Calculated properties

Pa₃Os₂RhP₃ [P6̄m2, #187]; r2SCAN; mean atomic volume: 18.2 Å^3/atom
TlCu₃S₂ [P3̄m1, #164]; HSE06; mean atomic volume: 24.7 Å^3/atom
Pt₃Sn₇Bi₂ [P3m1, #156]; r2SCAN; mean atomic volume: 25.3 Å^3/atom
LuMgPb [I4/mmm, #139]; r2SCAN; mean atomic volume: 25.2 Å^3/atom
LiAl5P4Te2 [Pmc21]; r2SCAN; mean atomic volume: 23.2 Å^3/atom
Rb2Fe3Si2O9 [P-3m1]; r2SCAN; mean atomic volume: 12.8 Å^3/atom
RbSmTe₂ [R3̄m, #166]; PBEsol; mean atomic volume: 37.1 Å^3/atom
Cu₄TiS₄ [I4̄2m, #121]; r2SCANh; mean atomic volume: 17.3 Å^3/atom
CoNiPt₅ [Amm2, #38]; r2SCAN; mean atomic volume: 14.2 Å^3/atom
Sc6BeP2 [P-62m]; r2SCAN; mean atomic volume: 19.0 Å^3/atom
CsAuGa [Cmce, #64]; r2SCAN; mean atomic volume: 39.2 Å^3/atom
CuMn₂O₄ [Imma, #74]; r2SCAN; mean atomic volume: 10.3 Å^3/atom [measured: CuMn2O4 (Fd-3m): volume = 10.25 Å³/atom (diffraction)]
Ce₃Cu₃Ge₂Si [P6̄2m, #189]; r2SCAN; mean atomic volume: 20.8 Å^3/atom
Hf₃As₂Te₂ [R3̄m, #166]; r2SCAN+rVV10; mean atomic volume: 24.0 Å^3/atom
KTa(BO₃)₂ [R3̄, #148]; r2SCAN; mean atomic volume: 12.5 Å^3/atom
C₂SF₆ [P2₁/m, #11]; r2SCAN+D4; mean atomic volume: 13.5 Å^3/atom
Na3AuS2 [R-3c]; r2SCAN; mean atomic volume: 23.1 Å^3/atom [measured: volume = 23.31 Å³/atom (diffraction)]
K₂TiSe₃ [Cmc2₁, #36]; r2SCAN; mean atomic volume: 30.2 Å^3/atom
Zr₄MoC₅ [I4/m, #87]; r2SCAN; mean atomic volume: 12.4 Å^3/atom
defect chalcopyrite CdAl₂Te₄ [I4̄, #82]; PBEsol; mean atomic volume: 31.7 Å^3/atom
Ba₂ThHfO₆ [C2/m, #12]; r2SCAN; mean atomic volume: 16.4 Å^3/atom
AgLuS₂ [P2₁/c, #14]; r2SCAN; mean atomic volume: 21.6 Å^3/atom
CsKPt3Se4 [Fdd2]; r2SCAN+rVV10; mean atomic volume: 27.1 Å^3/atom
TaWB [Cmcm, #63]; r2SCAN; mean atomic volume: 12.8 Å^3/atom